Computed values

* tetragonal PtS, NSP calculation: r²SCAN mass density 10.10 g/cm³, E_coh 4.86 eV per atom; vs lab value: PtS (P42/mmc): cohesive energy = 4.83 eV per atom; PtS (tetragonal, P42/mmc): density = 10.25 g/cm³ (298 K)
* tetragonal CsNaTe (P4/nmm, tetragonal): an optimally tuned hybrid (PBE-based, with a spin-orbit correction) calculated difference between the minimum direct gap and the fundamental gap with the optimally tuned hybrid functional 0.10 eV
* rhombohedral Sr2BN2I (R-3m, rhombohedral): r²SCAN+rVV10 V/N 23 A^3/atom; vs lab value: Sr2BN2I (P21/m): volume = 23.97 Å³/atom (diffraction)
* hexagonal Bi3Te3BrCl2 (P6_3cm, hexagonal): r²SCAN+rVV10 V/N 34 A^3/atom
* trirutile MnSb2O6: r²SCANh magnetic moment per atom 0.0 μ_B/atom; vs lab value: MnSb2O6 (trigonal chiral layered, P321): saturation moment per atom = 0.5444 μB (powder, in a saturating field, 2.4 K, pulsed-field magnetisation)
* tetragonal Mg2RhH5 (P4/nmm, tetragonal): r²SCAN+rVV10 V/N 9 A^3/atom
* triclinic Li4Cr3F12 (P-1, triclinic): r²SCAN+U calculated bandgap energy 1.2 eV
* monoclinic Co2As2O5 (C2, monoclinic): r²SCAN+U V/N 16 A^3/atom
* CuSn (P-6m2): r²SCAN+rVV10 V/N 20 A^3/atom; vs lab value: CuSn (P63/mmc): volume = 19.33 Å³/atom (diffraction)
* rhombohedral NaVSe2 (R-3m, rhombohedral): r²SCAN mass density 4.58 g/cm³, decomposition energy ΔEd (compound minus competing phases) 9 meV per atom, E_coh 3.84 eV per atom; vs lab value: density = 4.63 g/cm³ (type II, NaCrS2 type, 300 K, X-ray density, X-ray diffraction)
* B2 ScPt: PBE V/N 18 A^3/atom; vs lab value: volume = 17.48 Å³/atom (diffraction)
* tetragonal Rb4CdV5O15Cl (P4, tetragonal): r²SCAN mass density 3.51 g/cm³, decomposition energy ΔEd (compound minus competing phases) -9 meV per atom, E_coh 5.20 eV per atom
* hexagonal In2Al3F15 (P-6m2, hexagonal): HSE06 calculated bandgap energy 7.4 eV
* CoFeAlO4 (Imma): PBE formation energy per atom -1.6 eV per atom
* cubic Rb2KAlF6 (Fm-3m, cubic): HSE06 calculated bandgap energy 8.9 eV
* monoclinic YW2B2 (C2/c, monoclinic): PBE formation energy per atom -0.1 eV per atom
* hexagonal KC4N3 (P-6m2, hexagonal): HSE06 calculated bandgap energy 2.7 eV
* monoclinic RbVWO6 (Cc, monoclinic), NSP calculation: r²SCAN formation energy per atom -2.5 eV per atom
* monoclinic KRuSe2 (C2/c, monoclinic): r²SCAN V/N 27 A^3/atom
* tetragonal Li4SeO5 (I4, tetragonal): r²SCAN V/N 9 A^3/atom
* triclinic Mn2Fe3Ti3O12 (P1, triclinic): r²SCAN+U energy gain of the FM state over the most stable alternative spin configuration -77 meV per magnetic atom
* hexagonal Na2CaCd3 (P6_3/mmc, hexagonal): PBE formation energy per atom -0.1 eV per atom
* tetragonal BaGeF4 (P4/nmm, tetragonal): r²SCAN V/N 16 A^3/atom
* hexagonal Cr3Ni3SiP2 (P-62m, hexagonal): r²SCAN formation energy per atom -0.5 eV per atom